Calculations on ordered Ti₃In₀.₅Al₀.₅C (P4/mmm) (+6.75% shear strain between [001] and [100]) with GGA-PBEsol yield a D(E) averaged from about 0.2 eV below to about 0.2 eV above EF of 0.658 states/eV per atom, an elastic strain energy of 18.62 meV atom⁻¹ and a τ_shear of 5.968 GPa.
In experiments on InPO4 (Cmcm), the volume is 11.75 Å³/atom (diffraction). With GGA-PBEsol, we obtain for InPO₄ (I4₁/amd) a cell volume per atom of 11.1 Å^3/atom.
Calculations on ordered Ge₀.₁Si₀.₉ (Cm) (-1% uniaxial strain along [010]) with Tersoff (force field) yield a cell volume per atom of 20.2 Å^3/atom.
Calculations on ordered Mo₀.₂₅W₀.₇₅ (Fm3̄m) (-2% biaxial strain in the (001) plane) with EAM (force field) yield an elastic strain energy of 21.81 meV atom⁻¹ and a ⟨σ∥⟩ (tension positive) of -11.03 GPa.
With LDA (VWN), we obtain for NiFeGe (P6₃/mmc) (+2.4% biaxial strain in the (11-20) plane, other dimensions held) a magnetization M of 0.79 μ_B/atom.
With Stillinger-Weber (force field), we obtain for Hg₆S₅Se (P3m1) a lowest Γ-point phonon frequency excluding acoustic modes (imaginary reported as negative) of 25.40 cm^-1.
With GGA-PBEsol, we obtain for ordered Hf₀.₂Zr₀.₄Ti₀.₄N (Immm) (+1% biaxial strain in the (001) plane) a cell parameter a of 3.151 Å, a unit cell dimension b of 4.469 Å, a lattice constant c of 15.54 Å, a crystal density of 7.990 g/cm³, an average nearest-neighbor distance ⟨dNN⟩ of 2.192 Å and a shortest Hf–neighbor distance in the first coordination shell of 2.191 Å.
With MACE-MPA-0 (machine-learned potential), we obtain for MoZrTi₂Si₄ (C2/m) a lowest Γ-point phonon frequency excluding acoustic modes (imaginary reported as negative) of 57.78 cm^-1.
With MACE-MPA-0 (machine-learned potential), we obtain for Si5C3Ge2 (R3m) a K0 of 103 GPa.
With PW91, we obtain for Zn₃As₂ (Pn3̄m) (at 4 GPa) (remark: doubtful) a D(E) averaged from about 0.2 eV below to about 0.2 eV above EF of 0.140 states/eV per atom.
With PBE+D3(BJ), we obtain for Sn₂VS₆ (P3̄m1) (-2% biaxial strain in the (0001) plane) a magnetization M of 0.11 μ_B/atom.
Calculations on a sheet of Sb₂SeTe₂ (+1.2% biaxial strain in its plane) with r2SCAN meta-GGA yield a hole effective mass (harmonic mean over directions) of 0.439 m0, an elastic strain energy of 2.418 meV atom⁻¹ and a mean in-plane 2D stress (positive = tensile) of 1.025 N/m.
Calculations on ZrSiC2 (R3m) (-0.8% uniaxial strain along [0001]) with GGA-PBEsol (remark: doubtful) yield an average high-frequency dielectric constant of 14.61 and a mean long-wavelength refractive index of 3.822.
With AM05, we obtain for Pb2GaNbO6 (Amm2) a cell volume per atom of 12.8 Å^3/atom.
Calculations on ordered Ga₀.₆Al₀.₄N (I4̄m2) (-1% uniaxial strain along [100]) with PET-MAD-S 1.6 (machine-learned potential) yield an elastic strain energy of 1.146 meV atom⁻¹ and a stress along the uniaxial loading direction (positive for tension) of -3.263 GPa.
Calculations on BiAu₂SbTe₄ (Cc) with PBE+D4 (remark: doubtful: it includes the strain energy of another functional's geometry) yield a heat of formation of -0.09 eV atom⁻¹.